{"formula": "TaZrC2", "sg": "P-4m2, no. 115", "xc": "PET-OMAD-S (machine-learned potential)", "atomic volume [Å^3/atom]": 14.9}
{"formula": "HfZrC2", "sg": "I41/amd", "xc": "DFT-PBEsol", "atomic volume [Å^3/atom]": 12.5}
{"formula": "antiperovskite CdCNi3", "sg": "Pm-3m", "xc": "revPBE", "atomic volume [Å^3/atom]": 11.8}
{"formula": "ZnSiN2", "sg": "R-3m", "case": "+1.6% biaxial strain in the (0001) plane", "xc": "PET-OMAD-S (machine-learned potential)", "atomic volume [Å^3/atom]": 8.7}
{"formula": "bcc Rb", "case": "+2.4% biaxial strain in the (111) plane", "experimental value": "unstrained Rb (Im-3m): volume = 87.10 Å³/atom (5 K, diffraction)", "xc": "DFT-PBEsol", "atomic volume [Å^3/atom]": 89.3}
{"formula": "zinc-blende ZnS", "case": "at 5 GPa", "experimental value": "ZnS (F-43m) at ambient pressure: volume = 19.78 Å³/atom (diffraction)", "xc": "DFT (LDA)", "atomic volume [Å^3/atom]": 17.8}
{"formula": "InTe", "sg": "Fm-3m", "case": "at 1.5 GPa", "experimental value": "InTe (Fm-3m) at ambient pressure: volume = 29.22 Å³/atom (diffraction)", "xc": "DFT-PBEsol", "atomic volume [Å^3/atom]": 28.4}
{"formula": "B2 CoAl", "sg": "Pm-3m", "case": "+0.75% uniaxial strain along [110]", "xc": "DFT-PBEsol", "atomic volume [Å^3/atom]": 11.3}
{"formula": "GaCl3", "sg": "R-3c, no. 167", "experimental value": "GaCl3 (C2/m): volume = 29.31 Å³/atom (diffraction)", "xc": "DFT (LDA)", "atomic volume [Å^3/atom]": 19.9}
{"formula": "cubic Rb2Se", "experimental value": "volume = 42.97 Å³/atom (diffraction)", "xc": "DFT-PBE", "atomic volume [Å^3/atom]": 45.1}
{"formula": "Na4H3I", "sg": "Pm-3m, no. 221", "xc": "DFT-PBEsol", "atomic volume [Å^3/atom]": 22.3}
{"formula": "rock-salt NaF", "sg": "Fm-3m", "experimental value": "volume = 12.49 Å³/atom (341 K, diffraction)", "xc": "PET-OMat-S (machine-learned potential)", "atomic volume [Å^3/atom]": 12.9}